DFT results

- Sr2UN3Cl (space group P-6m2): r2SCAN formation energy -1.75 eV per atom
- PaTe (space group R-3m): r2SCAN formation energy -0.79 eV per atom
- NeHg2SbF6 (space group P-1): r2SCAN+rVV10 formation energy -1.82 eV per atom
- SrPdTl2 (space group Cmcm): r2SCAN formation energy -0.49 eV per atom
- Gd₂MgFeO₆ (space group R3̄): r2SCAN+U formation energy -2.91 eV per atom
- ZnSnS₂ (space group Pbca): r2SCAN formation energy -0.69 eV per atom
- defect chalcopyrite MnGa₂Se₄: r2SCAN+rVV10 formation energy -0.77 eV per atom
- Bi2WO6 (space group Aea2): r2SCAN formation energy -1.84 eV per atom [experimental value: Bi2WO6 (Pca21): formation enthalpy -1441 kJ/mol (oxide-melt solution calorimetry)]